Simulation summary

Formula & Space group & Case & expt. & Theory & Remark & V/N [Å^3/atom] \\
\hline
Mg6Ga3Si2Ge & C2 & - & - & HISS & - & 19.4 \\
TiSi3C4 & Amm2, orthorhombic & +2.25% uniaxial deformation along [010] & - & DFT (PBEsol) & - & 11.1 \\
Ga6AlBi7 & R3m & - & - & DFT (PBEsol) & - & 31.8 \\
Sc2S3 & R-3c, rhombohedral & +0.8% equibiaxial strain in (11-20) & - & r2SCAN+rVV10 & - & 21.2 \\
AgTa2 & I4/mmm, tetragonal & - & - & BEEF-vdW & - & 18.2 \\
CuSiO3 & Pmma, orthorhombic & +0.5% equibiaxial strain in (001) & unstrained CuSiO3 (R-3): volume = 15.50 Å³/atom (diffraction) & SevenNet-0+D3(BJ) (machine-learned potential) & not the ground state & 11.4 \\
RuCuP & F-43m & - & - & PET-OMAD-S (machine-learned potential) & - & 13.2 \\
Al3Ga5Sb4As4 & Amm2, orthorhombic & -3% uniaxial deformation along [100] & - & DFT (r2SCAN) & - & 25.4 \\
GaIn2P2Sb & P3m1, trigonal & - & - & PET-OMat-S (machine-learned potential) & - & 27.7 \\
Cu2TeBr6 & R-3, rhombohedral & - & - & HSE06+D3(BJ) & - & 26.9 \\
KNaMg2P2 & P4mm & - & - & DFT (LDA) & - & 22.2 \\
Ge11C & P3m1, trigonal & - & - & DFT (PBEsol) & - & 21.0 \\
PtV3S3Se5 & P3m1, trigonal & - & - & r2SCAN+rVV10 & - & 20.1 \\
AgLiO & F-43m, cubic & - & - & DFT (PBEsol) & - & 12.5 \\
Ge3SeTe2 & P3m1, trigonal & -1.2% equibiaxial strain in (0001) & - & DFT (PBEsol) & - & 24.4 \\
LiTlCl2 & Cmcm & - & - & DFT (LDA) & - & 23.2 \\
BAsO4 & F-43m, cubic & - & BAsO4 (P3121): volume = 10.25 Å³/atom (diffraction) & MACE-MPA-0 (machine-learned potential) & - & 15.9 \\
ZnHg5Se2Te4 & Cm & at 2 GPa & - & DFT (PBEsol) & - & 30.1 \\
Ga3Cu2InO6 & C2/m, monoclinic & - & - & MACE-MPA-0 (machine-learned potential) & - & 12.1 \\
AsP3O4F4 & P1, triclinic & - & - & r2SCAN+D3(BJ) & - & 15.8 \\
AlLiS2 & R-3m, rhombohedral & - & - & hybrid DFT (HSE06) & - & 19.3 \\
TaSe2 & P-6m2, hexagonal & - & TaSe2 (P63/mmc): volume = 21.75 Å³/atom (diffraction) & r2SCAN+D3(BJ) & - & 22.0 \\
Na2K3RbAs2 & P3m1, trigonal & -1% uniaxial deformation along [11-20] & - & PET-OMat-S (machine-learned potential) & - & 34.5 \\
CdZr4 & I4/mmm, tetragonal & - & - & DFT (r2SCAN) & - & 22.6 \\